Crystal  Symmetry  Case  expt.  Method  Remark  Result
CuGaY  C2/m, no. 12  -  -  HSE06  without LO-TO splitting  highest-frequency Γ mode without LO–TO splitting 220 1/cm
Ba$_2$BrKO$_6$  R$\bar{3}$, no. 148  in the unit cell of KBa$_2$O$_6$I  -  HSE06+BSE  -  E$_B$ of the lowest-lying direct exciton 1.798 eV
AlGaIn5N7  R3m  -0.5% uniaxial strain along [0001]  -  r2SCAN  -  average transverse strain 0.098 %
CoHf$_2$  I4/mcm, no. 140  -  -  HSE06  without LO-TO splitting  highest-frequency Γ mode without LO–TO splitting 227 1/cm
Au$_4$HfScSi$_2$  Amm2, no. 38  -  -  SevenNet-l3i5 (machine-learned potential)  -  average volume per atom 18 Å^3/atom
Ga3Zn4MnY2  P-4m2  -  -  HISS  -  magnetic moment 0.4 μB/atom
MoF6  P-31m  -  -  HSE06+D3  -  theoretical band gap 6.0 eV
ordered In$_{0.25}$Al$_{0.75}$Sb$_{0.25}$As$_{0.75}$  P3m1, no. 156  (0001) biaxial strain, ε = -1%  -  PBEsol  -  average volume per atom 25 Å^3/atom
IrMn3Ag2  Pm  -1% biaxial strain in the (001) plane  -  HSE06  doubtful  strain energy per atom 1.394 meV per atom; direction-averaged in-plane stress σ$_{ip}$ (positive for tension) -1.339 GPa
GeIn$_2$Te$_4$  I$\bar{4}$, no. 82  -  -  HSE06  -  m$_e$* 0.55 mₑ
GeMn$_2$  P6$_3$/mmc, no. 194  -3% axial strain along [0001] at fixed cross-section  -  r2SCAN  -  magnetic moment 1.8 μB/atom
O$_2$Y$_3$  R$\bar{3}$m, no. 166  -  -  MACE-MPA-0 (machine-learned potential)  -  average volume per atom 18 Å^3/atom
C$_{16}$H$_4$F$_6$P$_2$O$_2$  P$\bar{1}$, no. 2  -  -  rVV10  -  ΔH$_f$ -0.4 eV per atom
HgCdTe2  R3m  -  -  PBEsol  -  theoretical band gap 0.0 eV
MgMn4Se2Te3  I-4m2  -  -  PBEsol+DMFT  -  long-time d-shell moment in the paramagnet (maximum over sites) 4.823 μ_B; largest instantaneous d-shell moment m$_{inst}$ 4.841 μ_B
AuCu3-type Pb$_3$U  Pm$\bar{3}$m, no. 221  -  -  SevenNet-0 (machine-learned potential)  -  bulk modulus 60 GPa
ZnAl4Sb4S  R3m  -  -  rev-vdW-DF2  doubtful: it includes the strain energy of another functional's geometry  ΔH$_f$ -0.3 eV per atom
Ge4SeTe3  Pm  at 6 GPa  -  PET-MAD-S 1.6 (machine-learned potential)  -  average volume per atom 24 Å^3/atom
C$_2$Sc$_3$Y$_3$  C2/m, no. 12  C2/m configuration, 61% heteroatomic pairs  -  r2SCAN+SOC  -  density of states within about 0.2 eV of the Fermi energy 1.076 states/eV per atom; total energy with respect to the C2-ordered phase -14.47 meV per atom
LiAgGa2Se4  I-4  -  Li0.5Ag0.5GaSe2 (alloy, I-42d): band gap = 2.2 eV  HSE06  -  theoretical band gap 2.3 eV
AlB$_2$P$_4$Sb  P3m1, no. 156  in the unit cell of GaAlB$_2$P$_4$  -  HSE06  -  theoretical band gap 0.0 eV
In$_2$O$_4$Sr$_3$Te$_2$  R$\bar{3}$m, no. 166  4.5 GPa  -  rVV10  -  unit cell dimension a 3.618 angstrom; c-axis lattice parameter 56.55 angstrom; calculated density 6.309 g/cm^3; average nearest-neighbor distance 2.653 angstrom; shortest bond length from Sr to its first coordination sphere 2.521 angstrom; longest Sr–X distance (X = first-shell neighbor) 2.559 angstrom
Cu$_3$Sn  P6$_3$/mmc, no. 194  -  -  HSE06  doubtful  density of states within about 0.2 eV of the Fermi energy 0.191 states/eV per atom
In6PAs5  C222  +1% biaxial strain in the (100) plane  -  HSE06  -  theoretical smallest direct gap 0.400 eV
Cd$_3$S$_5$SeZn$_3$  P1, no. 1  -  -  SevenNet-l3i5 (machine-learned potential)  -  average volume per atom 24 Å^3/atom
Cl$_6$KNa$_2$Y  R3, no. 146  -  -  LDA  -  average volume per atom 26 Å^3/atom
La2Au4Zn2AlGa  C222  +3.6% shear strain between [100] and [010]  -  r2SCAN+SOC  doubtful: the k-mesh, or the interpolation on it, may be too coarse  density of states within about 0.2 eV of the Fermi energy 0.595 states/eV per atom
FeIrZn$_4$  C2/m, no. 12  -  -  LDA  -  magnetic moment 0.0 μB/atom
Cu$_2$MnNi$_5$  I4/mmm, no. 139  12 GPa  -  PBEsol  -  magnetic moment 0.5 μB/atom
Mo$_2$Ta  Fd$\bar{3}$m, no. 227  -  -  WC  -  theoretical band gap 0.0 eV
Mg2Al  C2/c  -  -  r2SCAN  -  average Mg-site bond length (12 nearest neighbors) 3.048 angstrom
orthorhombic O$_4$SnW  -  shear strain of +3% between the [001] and [100] directions  unstrained O4SnW (α, Pnna): band gap = 1.7 eV (approximate)  HSE06  -  theoretical band gap 2.2 eV